## K2HgSiS2Se2 in C2
r²SCAN results
static dielectric constant: 12.8

## InGa2SbN4 in #160
AM05 results
atomic volume: 13.8 A^3/atom

## In4Al3P6As in R3m
HSE results
calculated band gap E_g: 1.84 eV

## CsCl-type KH in #221, biaxially strained by +2.4% in the (001) plane
optPBE-vdW results
atomic volume: 20.5 A^3/atom
measured: unstrained KH (Fm-3m): volume = 23.15 Å³/atom (diffraction)